[r2SCAN] TiLi2TeO6 [Pnn2, #34]: volume = 10 A^3/atom
[r2SCAN] BiZr8 [Cmcm, #63]: volume = 23 A^3/atom
[r2SCAN] TaFeMn2O6 [Pc, #7]: volume = 11 A^3/atom
[r²SCAN+U] CuSr2F6 [Cmce, #64]: volume = 13 A^3/atom [measured: volume = 14.88 Å³/atom (diffraction)]
[r2SCAN] spinel MgRh2O4 [Fd-3m]: volume = 11 A^3/atom [measured: volume = 11.08 Å³/atom (diffraction)]
[r2SCAN] Co3MnGe2 [P-3m1, #164]: volume = 12 A^3/atom
[r2SCAN] Mo3Si4 [I4/mmm, #139]: volume = 14 A^3/atom
[r²SCAN+rVV10] RuMgPrSrO6 [Pc, #7]: volume = 12 A^3/atom
[r2SCAN] MgPtSn [F-43m]: volume = 21 A^3/atom
[r2SCAN] CdRb2F4 [I4/mmm, #139]: volume = 19 A^3/atom
[r2SCAN] L12 Rh3Ta: volume = 14 A^3/atom [measured: volume = 14.38 Å³/atom (diffraction)]
[HSE06] Ag3AsS3 [R3c]: volume = 23 A^3/atom [measured: volume = 20.98 Å³/atom (diffraction)]
[HSE06] Al2AuCuS4 [I-42m, #121]: volume = 20 A^3/atom
[r2SCAN] monoclinic FeNbO4 [P2/c]: volume = 11 A^3/atom [measured: volume = 10.82 Å³/atom (diffraction)]
[r²SCAN+rVV10] CuBa2O2Cl [R-3m, #166]: volume = 25 A^3/atom [measured: volume = 24.99 Å³/atom (diffraction)]
[HSE06] Fe2Sr3O5 [Immm, #71]: volume = 14 A^3/atom